1. K3MnCo2F9 in P63/mmc: PBE+U largest spin moment on one atom 4.690 μB
2. MnFe₂Co in P2/m: LDA net magnetic moment 1.86 μB per atom
3. Ga4Al2N3P3 in Cm, -4.5% biaxial strain in the (100) plane: MACE-MPA-0 (machine-learned potential) volume 14.9 Å³ per atom
4. chalcopyrite CuInSe2 in I-42d, -3% uniaxial strain along [001], other dimensions held: PBE lowest optical phonon at the zone centre (negative if imaginary) 52.97 cm⁻¹
5. In₃AlP₂As₂ in Cm, (001) biaxial strain, ε∥ = +2%, ε⊥ = 0: PBEsol mean distance to the nearest neighbour 2.516 Å, shortest distance from In to its first shell of neighbours 2.559 Å, longest distance from In to its first shell of neighbours 2.683 Å
6. YScF₆ in P3̄m1: SevenNet-l3i5+D3(BJ) (machine-learned potential) lowest optical phonon at the zone centre (negative if imaginary) 51.76 cm⁻¹
7. Na4BaS2Cl2 in P4/mmm: PBEsol elastic constant C13 15.20 GPa, elastic constant C33 36.28 GPa, elastic constant C44 4.24 GPa, Poisson's ratio (Hill average) 0.352, longitudinal speed of sound in a polycrystal 3.775 km/s, transverse speed of sound in a polycrystal 1.804 km/s
8. TaAl₅ in P6₃22: PBE formation energy -0.16 eV per atom
9. Zn6GaAl3O12 in Cm: PBE (remark: without LO-TO splitting) highest zone-center phonon frequency 742 cm⁻¹
10. BiGaSe2Te, sheet: revPBE work function 5.19 eV
11. Ge₉Si in I4̄m2: PBEsol bulk modulus 64 GPa
12. β-Si3N4 in P63/m, started as P63: WC volume 10.5 Å³ per atom [experimental value: volume = 10.39 Å³/atom (150 K, diffraction)]
13. Cu2Cd2N in P4/mmm, at 6 GPa: r2SCAN (remark: doubtful) lattice constant c 4.928 Å
14. MgZnO2 in R-3m, +1.5% biaxial strain in the (0001) plane, other dimensions held: PET-OMat-S (machine-learned potential) lowest optical phonon at the zone centre (negative if imaginary) 143.6 cm⁻¹
15. BaNi2PAs in P4mm, no spin: rVV10 (remark: doubtful) density of states within about 0.4 eV of the Fermi level 0.715 states/eV per atom
16. YNb in Cm, -1% uniaxial strain along [100]: PBE lattice constant a 9.224 Å, lattice constant b 6.047 Å, lattice constant c 6.032 Å, density 6.147 g/cm³, mean distance to the nearest neighbour 2.896 Å, shortest distance from Nb to its first shell of neighbours 2.590 Å
17. AgBiO2 in C2/m, +2.4% uniaxial strain along [001], other dimensions held: PBEsol calculated smallest direct gap 1.974 eV
18. GeS, sheet: PET-OMat-S (machine-learned potential) mean in-plane Young's modulus of the sheet 22.08 N/m
19. cubic perovskite RbPbCl₃, at 0.5 GPa: r2SCAN lattice constant a 5.611 Å, density 3.750 g/cm³, mean distance to the nearest neighbour 3.038 Å, shortest distance from Cl to its first shell of neighbours 2.806 Å, longest distance from Cl to its first shell of neighbours 2.806 Å, change in volume -1.919 %
20. RuCu in P6̄m2: PBEsol density 10.80 g/cm³, mean distance to the nearest neighbour 2.606 Å, lattice constant a 2.606 Å, lattice constant c 4.302 Å, mean distance from the Ru site to its 12 nearest neighbours 2.616 Å
21. open-framework Si (Si24) in Cmcm: PBE transverse speed of sound in a polycrystal 4.729 km/s, elastic Debye temperature 556.9 K [experimental value: Si (Fd-3m): transverse speed of sound = 5.84 km/s (approximate, anisotropic); Si (diamond, Fd-3m): Debye temperature = 650 K (0 K)]
22. MgIn₂O₄ in I4/mmm: r2SCAN density of states within about 0.2 eV of the Fermi level 0.056 states/eV per atom
23. KGeAsCl₂ in P6̄m2, at 1.5 GPa: PBE density of states within about 0.2 eV of the Fermi level 1.132 states/eV per atom
24. ZrTiN₂ in P6̄m2, +1.5% equibiaxial strain in (0001): LDA (VWN) (remark: doubtful) mean Fermi velocity 4.179 10⁵ m/s